Calculated properties

According to r²SCAN, Fe2 Mn1 N1 Ti3 [F4̄3m, #216] has an atomic volume of 12.5 Å³/atom. According to r²SCAN+rVV10, gamma-tin difluoride has an atomic volume of 17.4 Å³/atom. In experiments on SnF2 (P212121), the volume is 18.11 Å³/atom (diffraction). According to GGA-PBEsol, Ca1 Cu4 La1 Ni6 [P6/mmm, #191] has an atomic volume of 13.9 Å³/atom. At the r²SCAN level, zinc aluminum sulfide (ZnAl₂S₄) [R32, #155] shows an atomic volume of 27.2 Å³/atom. Experiment gives ZnAl2S4 (Fd-3m) a volume of 17.88 Å³/atom (diffraction). According to r²SCAN+rVV10, Ir1 O5 Ta1 [P1̄, #2] has an atomic volume of 11.2 Å³/atom. At the r²SCAN level, Ge1 O4 Tc1 [P2/c, #13] shows an atomic volume of 10.1 Å³/atom. According to r²SCAN, C1 Cr1 Mn1 Ti1 [P4/nmm, #129] has an atomic volume of 12.0 Å³/atom. According to r²SCAN+U, Fe11O16 [Cmc21] has an atomic volume of 10.8 Å³/atom. At the HSE level, Ge2 Ni1 O5 [P1̄, #2] shows an atomic volume of 10.5 Å³/atom. At the r²SCAN level, Fe3 Mn1 [Pm3̄m, #221] shows an atomic volume of 11.8 Å³/atom. At the r²SCAN level, ordered K₀.₇₅Na₀.₂₅AgNO₃F [Pm, #6] shows an atomic volume of 14.6 Å³/atom. At the r²SCAN level, ZnGaF3 [R-3c] shows an atomic volume of 13.2 Å³/atom. According to r²SCAN+rVV10, Ga1 Sb3 Sn1 Zn1 [Cc, #9] has an atomic volume of 30.2 Å³/atom. At the r²SCAN+U level, H2 Mo3 O6 [P2₁/c, #14] shows an atomic volume of 10.1 Å³/atom. At the r²SCAN level, Mo1 O5 Sc2 [Pnnm, #58] shows an atomic volume of 12.7 Å³/atom. At the r²SCAN+rVV10 level, iridium(VI) oxide (IrO₃) [P4₂/mnm, #136] shows an atomic volume of 11.4 Å³/atom.